Computed values

Formula  Symmetry  Case  Theory  Remark  Result  measured
monoclinic Ti4C2SnPb  P2/m  -  r2SCAN+SOC  -  N(E) within ~0.2 eV of E_F 0.604 states/eV per atom  -
monoclinic C12H8AuN5O3  C2  -1.5% (001) biaxial strain  r2SCAN+D3(BJ)  -  longest C bond length in the first coordination shell 1.419 Å  -
orthorhombic SnTa3C  Cmcm  -  MACE-MPA-0 (machine-learned potential)  -  V/N 16.0 Å³ per atom  -
Nb2MoTe6  C2/m  -0.5% biaxial strain in the (100) plane  rev-vdW-DF2  -  V/N 26.3 Å³ per atom  -
orthorhombic IrCo5Ti6  Immm  +1% [010] uniaxial strain  PBEsol+DMFT  -  long-time d-shell moment in the paramagnet (maximum over sites) 0.555 μB; largest unscreened (instantaneous) d-shell local moment 1.617 μB; quasiparticle mass renormalization 1.661  -
trigonal Al2PdPt3Y2  P3m1  -  HSE06 hybrid DFT  -  calculated band gap 0.00 eV  -
SnCdSeTe  -  two-dimensional crystal, biaxial in-plane strain ε = +1%  PET-OMat-S (machine-learned potential)  without LO-TO splitting  maximum zone-center phonon frequency (no LO-TO splitting) 158 cm^-1  -
tetragonal BiLa  P4/mmm  -  N12  -  elastic stiffness c33 91.35 GPa; elastic stiffness c44 5.55 GPa; Poisson's ratio (Voigt–Reuss–Hill average) 0.350  -
orthorhombic Al2In3Sb2As3  Imm2  -  r2SCAN meta-GGA  -  longest As bond length in the first coordination shell 2.657 Å  -
tetragonal AlRu2Nb  P4/mmm  -1.5% (100) biaxial strain  MACE-MPA-0 (machine-learned potential)  -  V/N 14.7 Å³ per atom  unstrained AlRu2Nb (Fm-3m): volume 14.43 Å³/atom (diffraction)
PbMgSn3Se2Te3  Amm2  +0.5% biaxial strain in the (001) plane  r2SCAN meta-GGA  -  longest Sn bond length in the first coordination shell 3.558 Å; relative change in the (001) interplanar spacing -0.101 %  -
orthorhombic PbCaSr  Pnma  -  HSE06 hybrid DFT  -  calculated band gap 0.65 eV  -
trigonal InPbCsCl6  P312  (0001)-plane biaxial strain: +1.5%, cell clamped out of plane  DFT (PBEsol)  -  energy relative to the unstrained structure 1.842 meV/atom; avg. in-plane stress (+ = tension) 0.588 GPa  -
rhombohedral Zn2Be2MgS5  R3m  -2% (10-10) biaxial strain  mBJ  -  calculated E_g (direct) 4.236 eV  -
orthorhombic InCu2Li6  Immm  -  HSE06 hybrid DFT  -  V/N 15.9 Å³ per atom  -
tetragonal CuAg2Co  P4/mmm  -  DFT (PBEsol)  -  formation energy from the elements 0.30 eV/atom  -
hexagonal PdAg3Co12  P-6m2  -  EAM (force field)  -  V/N 12.6 Å³ per atom  -
SiCl3  R-3  -  mTASK  doubtful  directional harmonic mean hole mass ⟨1/m_h*⟩⁻¹ 2.885 mₑ  -
DyPd2Pb  Fm-3m  -  TM  -  V/N 19.6 Å³ per atom  -
tetragonal AlAuSiSe4  I-4  -  r2SCAN meta-GGA  -  V/N 24.2 Å³ per atom  -
monoclinic InSeF  C2/m  -  r2SCAN+D3(BJ)  -  V/N 21.2 Å³ per atom  -
rhombohedral ZnIrBe2O6  R-3  -  MACE-MPA-0 (machine-learned potential)  -  isotropic shear modulus μ (Hill approximation) 52.73 GPa; VRH Young's modulus 140.2 GPa; Poisson's ratio (Voigt–Reuss–Hill average) 0.329; polycrystalline longitudinal sound velocity 5.736 km/s; polycrystalline shear wave velocity 2.896 km/s; elastic-constant Debye temperature T_D 451.5 K  -
orthorhombic Cu3Ni2  Immm  +2% (100) biaxial strain  r2SCAN meta-GGA  doubtful  V/N 11.3 Å³ per atom  -
hexagonal Ga2Pu  P6/mmm  -  mTASK  -  calculated band gap 0.00 eV  -
cubic CoTa7  Pm-3  +0.75% (001) biaxial strain  r2SCAN meta-GGA  -  V/N 17.5 Å³ per atom  -
monoclinic Ge2ZnO3  P2_1/m  -  LAK  doubtful: it includes the strain energy of another functional's geometry  formation energy from the elements -1.21 eV/atom  -
hexagonal Al3CoTa2  P6_3/mmc  -  rSCAN  -  N(E) within ~0.4 eV of E_F 0.661 states/eV per atom  -
tetragonal BiPdGd  P4/nmm  -  SCAN+rVV10  -  total magnetic moment per atom 2.45 μB/atom  -
orthorhombic VSc4P5  Immm  -  SevenNet-l3i5 (machine-learned potential)  -  isotropic shear modulus μ (Hill approximation) 36.32 GPa; VRH Young's modulus 96.79 GPa; Poisson's ratio (Voigt–Reuss–Hill average) 0.332; polycrystalline longitudinal sound velocity 6.371 km/s; polycrystalline shear wave velocity 3.192 km/s; elastic-constant Debye temperature T_D 407.0 K  -
tetragonal InS  I4/mmm  under an applied pressure of 0.5 GPa  WC  doubtful: the gap is so narrow that the bands may be crossed or inverted  calculated E_g (direct) 1.062 eV  InS (Pnnm) at ambient pressure: smallest direct gap 2.45 eV (single crystal, 290 K, electroreflectance)
orthorhombic Al2PtCo3Ir2  Pmmm  -1% (001) biaxial strain  HSE06 hybrid DFT  -  N(E) within ~0.2 eV of E_F 0.252 states/eV per atom; spin polarization P close to the Fermi level -24.21 %; maximum spin magnetic moment on a single atom 2.146 μB  -
C5H4P2O3Se2  P-1  -  HSE06+D3  -  calculated E_g (direct) 2.638 eV; directional harmonic mean hole mass ⟨1/m_h*⟩⁻¹ 2.152 mₑ  -